{"compound": "Mn (manganese metal)", "space_group": "No. 217", "method": "r2SCAN", "volume [Å³/atom]": 14, "observed": "volume 12.21 Å³/atom (298 K, diffraction)"}
{"compound": "SrVO3F", "space_group": "No. 129", "method": "r2SCAN", "volume [Å³/atom]": 13}